Computed values

formula	space group	functional	volume [A^3/atom]	measured
Au4Mn2La	I4/mmm	r2SCAN	19.4	-
MnCuKF6	I4/mmm	r²SCAN+U	13.9	-
CoSc2Lu2	Pbcm	PBEsol	21.9	-
GaNd3O6	Cmc2_1	r2SCAN	14.9	volume 14.77 Å³/atom (diffraction)